DFT results

| Crystal | Space group | Case | Functional | Remark | Result | experiment |
|---|---|---|---|---|---|---|
| InAuNiSn | P3m1 | neutral Sn vacancy (site 2 of 3), 36-atom cell, from the pure elements | DFT-PBEsol | doubtful | formation energy 2.27 eV | - |
| TaO2I | #63 | freestanding sheet, thickness of 2 layers | r2SCAN+D3(BJ) | - | directional harmonic mean hole mass ⟨1/mh*⟩⁻¹ 0.619 mₑ | - |
| TaTi4Tl3 | #65 | - | DFT-PBEsol | - | cell volume per atom 18.3 Å³/atom | - |
| V3W3Mo2 | Immm | (010) surface, 10.9 Å film | hybrid DFT (HSE06) | - | WF 4.86 eV | - |
| Sr2Ni4GeSi | #164 | neutral Ni vacancy (next to 3 Ge and 3 Ni), 32-atom supercell, elemental reference states | DFT-PBEsol | - | formation energy 0.59 eV | - |
| (100) CdSnZn2Te4 surface | #82 | film 16.3 angstroms in thickness | DFT (LDA) | - | computed smallest direct gap 0.792 eV | - |
| (311) fluorite protactinium dioxide surface | - | film 8.1 angstroms in thickness | SevenNet-l3i5 (machine-learned potential) | - | surface energy γ 1.47 J/m² | - |
| Sc5S6 | #12 | Sc-site Y (site 3 of 3), 1-in-15 replacement | GAM | - | substitutional energy -0.21 eV | - |
| (110) AuAl surface | #129 | film 10.0 angstroms in thickness | DFT (r2SCAN) | - | surface energy γ 0.53 J/m² | - |
| La4Si2Sb | #122 | Si-site Cu, 1-in-8 replacement | hybrid DFT (HSE06) | - | substitutional energy 1.81 eV | - |
| RuCo2Cu | #160 | Co-site Mn (site 4 of 4), doped with 25% manganese | DFT-PBEsol | doubtful | mean density of states in a window of roughly ±0.4 eV centred on EF 1.093 states/eV per atom; spin polarisation of the electronic states near the Fermi level -28.27 %; total spin magnetic moment of the cell 3.833 Bohr magnetons; largest single-site spin moment (m_max) 1.654 Bohr magnetons | - |
| VPtGa | #107 | - | HSEsol | - | computed Eg 0.00 eV | - |
| cattierite (cobalt disulfide) | - | neutral S vacancy, supercell size: 24 atoms | DFT (LDA) | - | mean density of states in a window of roughly ±0.4 eV centred on EF 0.542 states/eV per atom; spin polarisation of the electronic states near the Fermi level 26.00 %; total spin magnetic moment of the cell 6.167 Bohr magnetons; largest single-site spin moment (m_max) 1.049 Bohr magnetons | - |
| SrPtIn4 | #11 | neutral interstitial O, 24-atom supercell, elemental reference states | hybrid DFT (HSE06) | doubtful: it includes the strain energy of another functional's geometry | formation energy -2.32 eV | - |
| Zr3N2 | #167 | - | MS1 | - | mean density of states in a window of roughly ±0.4 eV centred on EF 0.474 states/eV per atom | - |
| Sb2AsS2 | - | neutral As vacancy in a sheet, 30-atom cell | DFT-PBEsol | - | computed largest eigenvalue gap in the neighborhood of the Fermi level 0.469 eV; computed energy gap between occupied and unoccupied states 0.000 eV | - |
| Hg3Zn2Te5 | #22 | Te-site I (site 2 of 3), 1-in-15 replacement | r2SCAN+D3(BJ) | - | substitutional energy 0.41 eV | - |
| Al12Si | Im-3 | - | hybrid DFT (HSE06) | doubtful: it includes the strain energy of another functional's geometry | ΔHf 0.12 eV/atom | - |
| nine-layer rhombohedral barium ruthenate | - | Ba-site La (site 2 of 2), 1-in-6 replacement | AM05 | - | mean density of states in a window of roughly ±0.4 eV centred on EF 0.587 states/eV per atom | - |
| NiAgCu4Al2 | R3m | (11-20) surface, 10.3 Å film | hybrid DFT (HSE06) | doubtful: it includes the strain energy of another functional's geometry | surface energy γ 1.34 J/m² | - |
| SrZrGe2O7 | #5 | Ge-site Sb, 1-in-6 replacement | AM05 | - | total spin magnetic moment of the cell 1 Bohr magnetons; largest single-site spin moment (m_max) 0.208 Bohr magnetons | - |
| scheelite-type yttrium orthovanadate | - | vanadium-site Cu, 1-in-4 replacement | WC | - | computed largest eigenvalue gap in the neighborhood of the Fermi level 1.457 eV; computed energy gap between occupied and unoccupied states 0.000 eV | undoped YVO4 (zircon, I41/amd): band gap = 3.8 eV (single crystal, optical absorption and reflectance) |
| lanthanum vanadite | #62 | O-site Cl (5-fold site), 1-in-24 replacement | DFT-PBEsol | not the ground state | mean density of states in a window of roughly ±0.4 eV centred on EF 0.479 states/eV per atom; spin polarisation of the electronic states near the Fermi level 86.00 %; total spin magnetic moment of the cell 16.97 Bohr magnetons; largest single-site spin moment (m_max) 1.572 Bohr magnetons | - |
| HfZrN2 | #187 | Hf-site Na, 1-in-9 replacement | DFT (r2SCAN) | - | lattice constant a 3.162 Å; unit-cell parameter c 5.459 Å; average bond length at the dopant site (6 nearest neighbors) 2.365 Å; relative change in volume per atom 0.260 % | - |